Calculated properties

[optB88-vdW] Pt₃SSe₅ (P3m1), +1% biaxial strain in the (0001) plane: theoretical band gap = 0.0 eV
[DFT (r2SCAN)] B2 KI: theoretical band gap = 4.1 eV [experimental value: KI (NaCl structure, Fm-3m): band gap 6.07 eV]
[DFT (PBEsol)] ordered Mg₀.₂₅Zn₀.₇₅O (P3m1), +1.2% biaxial strain in the (11-20) plane: energy relative to the unstrained cell = 1.956 meV/atom, mean in-plane stress, positive in tension = 2.243 GPa
[DFT (PBEsol)] WZrAg₂O₆ (R3̄): mean electron mass = 0.48 electron masses
[MACE-MPA-0 (machine-learned potential)] PtNbS₂Se₂ (Imm2) (remark: without LO-TO splitting): top optical phonon = 352 cm⁻¹
[MS2] SrZrO3 (Imma) (remark: doubtful: it includes the strain energy of another functional's geometry): energy relative to the Pm-3m structure = -41.48 meV/atom
[DFT (r2SCAN)] Cr₄CdCoO₈ (F4̄3m), on the lattice of CoZnCr4O8: mean distance to the nearest neighbour = 1.963 Å, mean distance from the Cd site to its 4 nearest neighbours = 2.070 Å
[r²SCAN+rVV10] NbAlAs₂Br₂ (P2/m): density of states within about 0.2 eV of the Fermi level = 0.452 states/eV per atom
[PBE0@PBE] 4H-SiC (P63mc): theoretical band gap = 3.8 eV [experimental value: band gap 3.26 eV (4H polytype)]
[DFT (PBEsol)] C54 TiSi₂ (Fddd), -1% uniaxial strain along [010]: density of states within about 0.2 eV of the Fermi level = 0.363 states/eV per atom, energy relative to the unstrained cell = 1.746 meV/atom, uniaxial stress, positive in tension = -3.462 GPa
[DFT (PBEsol)] cubic AlCs₃F₆, -1% uniaxial strain along [111]: lowest optical phonon at the zone centre (negative if imaginary) = -50.22 cm⁻¹, mean electronic relative permittivity = 2.334, long-wavelength refractive index (mean over directions) = 1.528, birefringence (extraordinary less ordinary index) = 0.002
[PET-MAD-S 1.6+D3(BJ) (machine-learned potential)] AlGaInN₃ (P3m1), +1.5% biaxial strain in the (0001) plane: volume = 13 Å³ per atom
[revPBE] HfMg₄SiO₈ (C2/m), +2% uniaxial strain along [010]: theoretical band gap = 3.4 eV
[DFT (r2SCAN)] anti-NiAs-type NbN, +2% biaxial strain in the (0001) plane (remark: without LO-TO splitting): top optical phonon = 645 cm⁻¹
[HSE06@PBE] ordered W₀.₅Mo₀.₅Te₂, two-dimensional crystal: theoretical smallest direct gap = 1.690 eV
[rev-vdW-DF2] SnZrNbS₆ (P3m1): density of states within about 0.2 eV of the Fermi level = 0.264 states/eV per atom